{"formula": "Mn2Zr Laves phase", "case": "ferromagnetic configuration", "xc": "PBEsol", "volume [Å³ per atom]": 13.8}
{"formula": "AgCuSe4Y2", "sg": "Pm", "case": "(001) plane strained biaxially by -2.4%", "xc": "PBEsol", "volume [Å³ per atom]": 23.1}
{"formula": "CdMgSSe", "sg": "R3m", "xc": "r2SCAN+SOC", "volume [Å³ per atom]": 25.7}
{"formula": "Cs4CrSiBr12", "sg": "R-3m", "xc": "PBEsol", "volume [Å³ per atom]": 32.6}
{"formula": "CuPt", "sg": "Pm-3m", "xc": "r²SCAN", "volume [Å³ per atom]": 13.4}
{"formula": "B4Cr2Mn", "sg": "Immm", "xc": "PBEsol", "volume [Å³ per atom]": 7.8}
{"formula": "Al4As5In2Sb", "sg": "P3m1", "xc": "r²SCAN", "volume [Å³ per atom]": 25.7}
{"formula": "CClF3", "sg": "Cmc21", "case": "pressurized to 3 GPa", "xc": "LDA", "volume [Å³ per atom]": 12.0}
{"formula": "IrNi3Ge2Si2", "sg": "Pm", "case": "+1.2% uniaxial strain along [001]", "xc": "PBEsol", "volume [Å³ per atom]": 13.2}
{"formula": "As2CaCu2Sr", "sg": "P-3m1", "case": "under uniaxial strain of +1.5% in the [0001] direction", "xc": "PBEsol", "volume [Å³ per atom]": 20.6}
{"formula": "Al4Pt2V", "sg": "R-3m", "case": "under uniaxial strain of +2% in the [1-100] direction", "xc": "r²SCAN", "remark": "not the ground state", "volume [Å³ per atom]": 15.6}
{"formula": "In2MgN4Sn", "sg": "I-42m", "xc": "M06-SX", "volume [Å³ per atom]": 14.5}
{"formula": "Nb2O5", "sg": "P-1", "case": "pressurized to 4 GPa", "xc": "rev-vdW-DF2", "volume [Å³ per atom]": 12.0, "experiment": "Nb2O5 (C2/c) at ambient pressure: volume 11.91 Å³/atom (diffraction)"}
{"formula": "AsBaBiMg2", "sg": "Cm", "case": "Cm site ordering, fraction of unlike pairs = 61%", "xc": "PBEsol", "volume [Å³ per atom]": 29.9}
{"formula": "γ-AlTi", "sg": "P4/mmm", "case": "under uniaxial strain of +0.5% in the [001] direction", "xc": "r²SCAN", "volume [Å³ per atom]": 16.1}
{"formula": "Cu3V", "sg": "Fm-3m", "xc": "HSE06", "volume [Å³ per atom]": 12.1}